First-principles data

Compound, Space group, System, Functional, Remark, Result, measured
SnSSe, -, "ultrathin sheet, 2L, θ = 180°, Se atop Se", rev-vdW-DF2, doubtful, ionization energy 6.59 eV, -
Eu4SeSTe2, P4/mmm, superlattice with 1/1 periodicity, PET-OMat-S (machine-learned potential), -, elastic stiffness c44 17.55 GPa, -
Mo2WTaP4, Pmm2, -, DFT (r2SCAN), -, mean atomic volume 14.8 A^3/atom, -
HfSTe, -, "ultrathin sheet, parallel bilayer, Te-on-Hf stacking", DFT (LDA), doubtful, workfunction 5.04 eV, -
WTe2, -, "sheet, two layers, parallel, Te over Te", rev-vdW-DF2, -, bilayer binding energy 0.203 J/m2, -
TaTiN, Cmmm, -, WC, doubtful: it includes the strain energy of another functional's geometry, ΔEf -1.21 eV per atom, -
FeSeS, P21212, 2 + 2 superlattice, PBE+U, -, hole effective mass mh* harmonically averaged over directions 0.519 m0, -
Ga4InAlP6, P3m1, superlattice with 1/1 periodicity, GFN1-xTB (tight binding), -, shear modulus (VRH average) 36.94 GPa; Hill-averaged Young's modulus 94.42 GPa; elastic stiffness c11 124.6 GPa; elastic stiffness c12 45.61 GPa; elastic stiffness c13 39.46 GPa; elastic stiffness c33 139.4 GPa, -
LiSbS3, R3c, -, DFT (PBEsol), -, hole effective mass mh* harmonically averaged over directions 0.775 m0, -
MgLi, P-3m1, superlattice with 2/2 periodicity, DFT (PBE), -, mean atomic volume 21.4 A^3/atom, -
MoSe2, -, "ultrathin sheet, bilayer, one layer rotated by 180°, Se directly above Mo", PBE+D3(BJ), -, calculated band-gap energy 1.09 eV, -
RuZrPb2O6, R3m, -, DFT (r2SCAN), -, density of states within about 0.4 eV of the Fermi energy 0.250 states/eV per atom; spin polarisation near the Fermi level -98.78 %; largest on-site spin moment 1.477 μ_B, -
hexagonal-diamond Ge, P63/mmc, -, Tersoff (force field), -, mean atomic volume 22.6 A^3/atom, "Ge (Fd-3m): volume 22.64 Å³/atom (298 K, diffraction)"
SnGeS2Se2, P3m1, superlattice with 2/2 periodicity, PET-MAD-S 1.6+D3(BJ) (machine-learned potential), -, bulk modulus K 38 GPa, -
SnS2, -, "ultrathin sheet, double layer, interlayer rotation 180°, S over a subsurface S site", MACE-MPA-0+D3(BJ) (machine-learned potential), -, bilayer binding energy 0.391 J/m2, -
ZrHfN2, C2/m, -, WC, -, density of states within about 0.4 eV of the Fermi energy 0.303 states/eV per atom, -
InGaS2, -, "sheet, two layers, turned 180°, S over Ga", r2SCAN+D4, -, calculated band-gap energy 1.91 eV, -
Hf2S2TeSe, P3m1, -, LDA (VWN), -, density of states within about 0.4 eV of the Fermi energy 0.176 states/eV per atom, -
Mn2FePdNi4, P-4m2, 2 + 2 superlattice, DFT (PBEsol), -, ΔEf 0.01 eV per atom, -
InS, -, "sheet, two layers, turned 180°, S over In", revPBE, -, ionization energy 6.05 eV, -
PtTe2, -, "ultrathin sheet, bilayer, parallel stacking, Te above subsurface Te", PBE+D3(BJ), -, density of states within about 0.2 eV of the Fermi energy 0.299 states/eV per atom; bilayer binding energy 0.719 J/m2, -
WMoSrBaO6, P4/mmm, superlattice with 2/2 periodicity, DFT (PBE), -, mean atomic volume 13.2 A^3/atom, -
H2Cd2O2BrCl, P3m1, superlattice with 3/3 periodicity, HSE06@PBE, -, calculated band-gap energy 2.75 eV, -
ZnAgMn6N2, P4/mmm, -, DFT (r2SCAN), -, total magnetic moment per atom 2.01 μB/atom, -
MoSSe, -, "ultrathin sheet, parallel bilayer, Se-on-S stacking", DFT (r2SCAN), doubtful, electron affinity 5.14 eV, -
BiSbSeTe2, -, sheet, hybrid DFT (HSE06), -, calculated minimum direct band gap 1.454 eV, -
NiBr2, -, "sheet, two layers, turned 180°, Br over a deeper Br", PBE+D3(BJ), -, largest on-site spin moment 1.369 μ_B; bilayer binding energy 0.243 J/m2, -
BiSbTe3, -, "sheet, two layers, turned 180°, Te over Te", hybrid DFT (HSE06), -, calculated minimum direct band gap 1.137 eV, -
InAlScYN4, Cm, superlattice with 1/1 periodicity, MACE-MPA-0 (machine-learned potential), -, bulk modulus K 153 GPa, -
Hf2ZrTiO8, P-4m2, 1 + 1 superlattice, DFT (PBEsol), doubtful, hole effective mass mh* harmonically averaged over directions 1.581 m0, -
HfSiO4, Cmmm, -, DFT (PBEsol), -, calculated band-gap energy 1.69 eV, HfSiO4 (amorphous): band gap 6.0 eV
CaAlIn, Imma, 1 + 1 superlattice, DFT (r2SCAN), -, density of states within about 0.4 eV of the Fermi energy 0.448 states/eV per atom, -